Ho4Ni2InGe4 (C2/m): theory against experiment

Volume. Calculations give 19.38 Å³/atom with r²SCAN and 19.76 Å³/atom with GGA-PBE. In the lab it is 19.50 Å³/atom (293 K, diffraction).